Calculated properties

Crystal  Space group  Method  Result  experiment
CsSbF6 (cesium hexafluoroantimonate)  R-3m  PBE0  atomic volume 21 A^3/atom  CsSbF6 (R-3): volume = 18.62 Å³/atom (diffraction)
Li2AgPb  F-43m  PBE  ρ_calc 7.07 g/cm^3; formation energy ΔEcp relative to the most competing phases -17 meV atom⁻¹; E_coh 2.44 eV per atom; DOS at the Fermi level 0.28 per eV per atom  -
GdCs3S6  R32  PBE  maximum magnetic moment on an individual atom 6.86 μB; μ_0M_s 0.20 T; energy gain of the FM state over the most stable alternative spin configuration 0.0 meV per magnetic atom  -
Mn3Cd2Te5  R3m  r2SCAN+rVV10  formation energy from the elements -0.5 eV per atom  -
CdSi2S5  C2  HSEsol  calculated direct gap Eg^dir 3.77 eV; ρ_calc 3.13 g/cm^3; formation energy ΔEcp relative to the most competing phases 99 meV atom⁻¹  -
TiZr4Ga2N3  R3m  PBE  formation energy from the elements -1.3 eV per atom  -
CoFeO2(OH)2  Pm  r2SCAN+rVV10  shear modulus G 104 GPa; elastic modulus (E) 258 GPa  -
BaAsBr  Pnma  PBE  formation energy from the elements -1.5 eV per atom  -